First-principles data

According to GGA-PBEsol, Y$_4$Ag$_2$ZnGa [R-3m] (+2.25% shear strain between [1-100] and [11-20]) has an electronic density of states near the Fermi level (within about 0.2 eV) of 0.928 states/eV per atom, an elastic strain energy of 1.091 meV per atom and a shear stress component of 0.704 GPa.

According to HSE, SrV$_2$O$_6$ [P-31m] has a formation energy per atom of -2.61 eV per atom.

According to GGA-PBEsol, Cu2AlGaO4 [P-6m2] has a calculated band-gap energy of 1.25 eV. When CuAl0.5Ga0.5O2 (alloy, R-3m) is measured, the band gap is 2.84 eV (optical absorption).

At the GGA-PBEsol level, Hf$_3$Ta$_4$N$_7$ [C2/m] shows a K$_0$ of 305 GPa.

At the PET-OMat-S (machine-learned potential) level, Mn2Rh3Sb [P-3m1] (+1.5% biaxial strain in the (0001) plane) shows an elastic strain energy of 6.304 meV per atom and a half-trace of the in-plane stress tensor (compression negative) of 4.356 GPa.

According to PET-OMat-S (machine-learned potential), Fe$_4$CoPdNi$_2$ [I4/mmm] has a min. optical phonon freq. at Γ (imag. as negative) of 120.4 cm⁻¹.

According to GGA-PBEsol, Os$_2$Ni$_9$As [P4/mmm] has an electronic density of states near the Fermi level (within about 0.4 eV) of 1.500 states/eV per atom.

At the r²SCAN level, Al3Mo2Cu [P4/mmm] shows a volume of 14.8 Å³ per atom.